Crystal & Symmetry & System & observed & Method & Result \\
\hline
tetragonal Ta$_5$NbRh$_2$ & #115 & titanium substituting for niobium, 1 in every 4 substituted & - & optB88-vdW & D(E) averaged from about 0.4 eV below to about 0.4 eV above E$_F$ 0.704 states/eV per atom \\
Co2SiGe & Cm & - & - & PET-OMat-S (machine-learned potential) & E$_f$ -0.33 eV atom⁻¹ \\
ScZrRuGa & P4mm & neutral Ru vacancy, 32-atom cell & - & r2SCAN & avg. 1NN radial relaxation around the defect (+ outward, − inward) -0.058 Å; largest atomic shift in the host crystal 0.067 Å \\
CdI2-type stannic selenide & - & - & volume 25.73 Å³/atom (diffraction) & BEEF-vdW & volume 29.7 Å³ per atom \\
hexagonal Mg$_5$Ni & #189 & - & - & LDA & D(E) averaged from about 0.4 eV below to about 0.4 eV above E$_F$ 0.433 states/eV per atom \\
tetragonal PdNiP & #129 & - & - & PBEsol & D(E) averaged from about 0.2 eV below to about 0.2 eV above E$_F$ 0.654 states/eV per atom \\
rhombohedral ZrInSeS & #160 & (11$\bar{2}$0) surface plane, 5.4 Å thin film & - & HSE06 & D(E) averaged from about 0.2 eV below to about 0.2 eV above E$_F$ 0.133 states/eV per atom \\
orthorhombic TaNbGe & #62 & - & - & PBEsol & D(E) averaged from about 0.4 eV below to about 0.4 eV above E$_F$ 0.400 states/eV per atom; modulus of rigidity (Hill average) 103.4 GPa; E$_{Hill}$ 264.8 GPa; ν (Hill average) 0.280; v$_L$ (polycrystal) 5.433 km/s; isotropic aggregate V$_S$ 3.001 km/s \\